1. KLiO (F-43m): SOGGA lowest q = 0 optical phonon frequency ν_opt (minus sign if imaginary) 163.5 cm^-1, relative permittivity ε_r (electronic contribution, averaged over directions) 3.318, long-wavelength index of refraction (isotropic average) 1.821, n_e − n_o 0.000
2. hexagonal cadmium selenide: r2SCAN lowest q = 0 optical phonon frequency ν_opt (minus sign if imaginary) 33.98 cm^-1, isotropic average of the lattice thermal conductivity tensor at 300 K 8.116 W/(m K), κ_lat ⊥ c at 300 K 7.776 W/(m K), c-axis component of the lattice thermal conductivity tensor at 300 K 8.795 W/(m K), lattice thermal conductivity (κ_xx + κ_yy + κ_zz)/3 at 300 K with one isotope per element 8.345 W/(m K) [measured: thermal conductivity = 0.09 W/(cm K) (wurtzite, 300 K), thermal conductivity = 6.2 W/(m K) (hexagonal, point group 6mm, single crystal, in the basal plane, 293 K), thermal conductivity = 6.9 W/(m K) (hexagonal, point group 6mm, single crystal, along c, 293 K)]
3. AsBiIn2 (I-42d): r2SCAN lowest q = 0 optical phonon frequency ν_opt (minus sign if imaginary) 33.40 cm^-1
4. mercuric telluride (HgTe) (F-43m), (001) in-plane biaxial strain of +2.4%, no out-of-plane cell relaxation: PBEsol lowest q = 0 optical phonon frequency ν_opt (minus sign if imaginary) 96.69 cm^-1
5. sulfuric anhydride (SO3) (P21/c), under biaxial strain of +1% in the (010) plane: PET-OMAD-S+D3(BJ) (machine-learned potential) lowest q = 0 optical phonon frequency ν_opt (minus sign if imaginary) 41.14 cm^-1
6. GeIKO6 (P312), ε = +2.4% along [1-100], all other strain components zero: PBEsol lowest q = 0 optical phonon frequency ν_opt (minus sign if imaginary) 96.39 cm^-1, relative permittivity ε_r (electronic contribution, averaged over directions) 3.171, long-wavelength index of refraction (isotropic average) 1.781
7. Hf3O8Ti (C2/m), under biaxial strain of -1.6% in the (001) plane: r2SCAN+D3(BJ) lowest q = 0 optical phonon frequency ν_opt (minus sign if imaginary) 74.42 cm^-1, relative permittivity ε_r (electronic contribution, averaged over directions) 4.942, long-wavelength index of refraction (isotropic average) 2.223
8. As3Ga2In2Sb (Amm2): PBEsol lowest q = 0 optical phonon frequency ν_opt (minus sign if imaginary) 32.30 cm^-1
9. AsBi3Sn2Zn2 (C2): PET-OMAD-S (machine-learned potential) lowest q = 0 optical phonon frequency ν_opt (minus sign if imaginary) 29.58 cm^-1
10. LiY2AuO2Te2 (P-4m2), +1.6% uniaxial strain along [100]: HISS lowest q = 0 optical phonon frequency ν_opt (minus sign if imaginary) 32.40 cm^-1
11. GaInK2O4 (P2/m): vdW-DF3-opt2 lowest q = 0 optical phonon frequency ν_opt (minus sign if imaginary) 111.9 cm^-1
12. AgEuFSe (P4/nmm): SevenNet-0 (machine-learned potential) lowest q = 0 optical phonon frequency ν_opt (minus sign if imaginary) 36.43 cm^-1
13. FrO4Rb2Ta (I-42m), under biaxial strain of -2% in the (001) plane: r2SCAN+D3(BJ)-ATM lowest q = 0 optical phonon frequency ν_opt (minus sign if imaginary) -38.42 cm^-1, relative permittivity ε_r (electronic contribution, averaged over directions) 2.750, long-wavelength index of refraction (isotropic average) 1.658, n_e − n_o -0.014
14. Cr2CuMnN (P4/mmm): MACE-MPA-0 (machine-learned potential) lowest q = 0 optical phonon frequency ν_opt (minus sign if imaginary) 123.8 cm^-1
15. Ge2P3SbZn2 (C2), uniaxial strain ∥ [010]: -3.6%: PET-MAD-S 1.6 (machine-learned potential) lowest q = 0 optical phonon frequency ν_opt (minus sign if imaginary) 81.39 cm^-1
16. WSi3C4 (Amm2), -3% biaxial strain in the (001) plane: PBEsol lowest q = 0 optical phonon frequency ν_opt (minus sign if imaginary) 125.0 cm^-1
17. C3Ge2Pb5 (I-4m2): HSE06 lowest q = 0 optical phonon frequency ν_opt (minus sign if imaginary) 23.43 cm^-1
18. gamma-gallium(II) selenide (R3m), uniaxial strain ∥ [1-100]: +1%: r2SCAN+D3(BJ) lowest q = 0 optical phonon frequency ν_opt (minus sign if imaginary) 59.19 cm^-1
19. BrCl2NbO (C2/m), P = 4 GPa: PET-OMat-S+D3(BJ) (machine-learned potential) lowest q = 0 optical phonon frequency ν_opt (minus sign if imaginary) -39.29 cm^-1
20. Pd2Pt (Cmcm), uniaxial strain ∥ [001]: -4.5%: r2SCAN lowest q = 0 optical phonon frequency ν_opt (minus sign if imaginary) 86.03 cm^-1
21. CoInMg2Zn2 (C2/m): r2SCAN lowest q = 0 optical phonon frequency ν_opt (minus sign if imaginary) 51.35 cm^-1
22. NbPt2 (Immm), under biaxial strain of -1.6% in the (001) plane: PET-MAD-S 1.6 (machine-learned potential) lowest q = 0 optical phonon frequency ν_opt (minus sign if imaginary) 104.9 cm^-1
23. Ge2Si5Sn (P3m1): LDA lowest q = 0 optical phonon frequency ν_opt (minus sign if imaginary) 50.02 cm^-1
24. GeO6Sr2Ti (Fm-3m): MACE-MPA-0 (machine-learned potential) lowest q = 0 optical phonon frequency ν_opt (minus sign if imaginary) 31.68 cm^-1
25. AsNO (P32), on the lattice of PNO: PBEsol lowest q = 0 optical phonon frequency ν_opt (minus sign if imaginary) 134.9 cm^-1, relative permittivity ε_r (electronic contribution, averaged over directions) 4.856, long-wavelength index of refraction (isotropic average) 2.204, n_e − n_o 0.060
26. rhombohedral graphite (C) (R-3m), +2.25% shear strain between [1-100] and [11-20]: rVV10 lowest q = 0 optical phonon frequency ν_opt (minus sign if imaginary) 859.6 cm^-1
27. Au4Ga3 (I4/mmm): PBEsol lowest q = 0 optical phonon frequency ν_opt (minus sign if imaginary) 27.25 cm^-1
28. titanium(II) sulfide (TiS) (P-6m2), applied [1-100]–[0001] shear of +1.5%: GFN1-xTB (tight binding) lowest q = 0 optical phonon frequency ν_opt (minus sign if imaginary) 238.7 cm^-1
29. BiHMgPb (P4/nmm), in the unit cell of BaMgBiH: SevenNet-l3i5 (machine-learned potential) lowest q = 0 optical phonon frequency ν_opt (minus sign if imaginary) -481.7 cm^-1
30. LaCo2B2 (I4/mmm): r2SCAN lowest q = 0 optical phonon frequency ν_opt (minus sign if imaginary) 120.8 cm^-1, phonon-limited basal-plane resistivity at 300 K 26.56 micro-ohm cm, phonon resistivity ρ_ph parallel to c at T = 300 K 18.91 micro-ohm cm, λ_ep 0.342, mean free path l_e of conduction electrons at 300 K 6.885 nm [measured: resistivity = 70 μΩ cm (polycrystal, 300 K, DC four-probe)]
31. CdHg3S4 (P-43m): r2SCAN lowest q = 0 optical phonon frequency ν_opt (minus sign if imaginary) 17.83 cm^-1
32. AgCuCdSiTe4 (I-4), +2% biaxial strain in the (110) plane: SevenNet-l3i5 (machine-learned potential) lowest q = 0 optical phonon frequency ν_opt (minus sign if imaginary) 35.13 cm^-1